[PW91] Nb3TaAs2P2 (Cm) (remark: doubtful: it includes the strain energy of another functional's geometry): E_form = -0.8 eV atom⁻¹
[GGA-PBEsol] CrB-type calcium monosilicide: E_form = -0.6 eV atom⁻¹; vs observed: formation enthalpy = -99.2 kJ/mol (give or take 0.023, at 298 K, from vapour pressures by Knudsen effusion)
[GGA-PBE] GaIn2BiO6 (R3): E_form = -1.4 eV atom⁻¹
[MACE-MPA-0 (machine-learned potential)] InHgO2 (P63/mmc): E_form = -1.1 eV atom⁻¹
[LDA] MnCoNi6 (P4/mmm): E_form = 0.0 eV atom⁻¹
[SevenNet-l3i5 (machine-learned potential)] In2Cu3Rh3 (R-3m): E_form = -0.1 eV atom⁻¹
[GGA-PBEsol] Ge3C (P3m1): E_form = 0.5 eV atom⁻¹
[WC] ruthenium tetraboride (RuB4) (Pnnm): E_form = -0.1 eV atom⁻¹
[SevenNet-0 (machine-learned potential)] InCuAgRh (Pmmm): E_form = -0.1 eV atom⁻¹
[RPBE] NbMoN2 (P4/mmm): E_form = -0.5 eV atom⁻¹
[RPBE] CoPtSi (Pm) (remark: doubtful): E_form = -0.5 eV atom⁻¹
[LDA] Ge2In2STe4 (Cm): E_form = -0.2 eV atom⁻¹
[GGA-PBEsol] Sn8AuPd (C222) (remark: doubtful: it includes the strain energy of another functional's geometry): E_form = -0.2 eV atom⁻¹
[r2SCAN+rVV10] MoSSe (P-3m1) (remark: doubtful: it includes the strain energy of another functional's geometry): E_form = -0.9 eV atom⁻¹
[r²SCAN] InGaAl2N4 (P-42m): E_form = -0.9 eV atom⁻¹
[r²SCAN] SrBaO2 (P4/mmm): E_form = -2.8 eV atom⁻¹
[MACE-MPA-0 (machine-learned potential)] PbTiSr2O6 (P4/mmm): E_form = -2.5 eV atom⁻¹
[r²SCAN] tantalum monosulfide (TaS) (P-6m2): E_form = -0.8 eV atom⁻¹
[r²SCAN] Ir3ZrSi3Ge (Pm) (remark: doubtful: it includes the strain energy of another functional's geometry): E_form = -0.6 eV atom⁻¹
[PBE+D3(BJ)] CuAuRb6O2 (P-6m2) (remark: doubtful: it includes the strain energy of another functional's geometry): E_form = -0.5 eV atom⁻¹
[r²SCAN] BiSrBaCl (P4/mmm): E_form = -1.8 eV atom⁻¹
[GGA-PBE] Zr2SrCaO6 (P4/mmm) (remark: doubtful: it includes the strain energy of another functional's geometry): E_form = -3.2 eV atom⁻¹
[LDA] CdZn6O7 (Imm2): E_form = -1.8 eV atom⁻¹
[TPSS] Zn3CdO4 (Amm2) (remark: doubtful: it includes the strain energy of another functional's geometry): E_form = -1.3 eV atom⁻¹
[GGA-PBE] Ta2O5 (I4/mmm): E_form = -2.7 eV atom⁻¹; vs observed: Ta2O5 (β): formation enthalpy = -489 kcal/mol (powder, 298.15 K, combustion bomb calorimetry)
[RPBE] LaNi2PbSi (I4mm) (remark: doubtful: it includes the strain energy of another functional's geometry): E_form = -0.4 eV atom⁻¹
[GGA-PBE] NbTi3C4 (R-3m): E_form = -0.8 eV atom⁻¹
[PW91] VNb2TaO10 (P-4) (remark: doubtful: it includes the strain energy of another functional's geometry): E_form = -2.6 eV atom⁻¹
[SevenNet-l3i5 (machine-learned potential)] ditantalum boride (Ta2B) (I4/mcm): E_form = -0.5 eV atom⁻¹
[GGA-PBEsol] TiSnBa2O6 (P4/mmm), initialized in the P4/mmm phase (remark: doubtful: it includes the strain energy of another functional's geometry): E_form = -2.8 eV atom⁻¹
[GGA-PBE] Sr2CuWS6 (Fm-3m): E_form = -0.8 eV atom⁻¹
[PET-OMAD-S (machine-learned potential)] CdZn4S5 (R3m): E_form = -0.8 eV atom⁻¹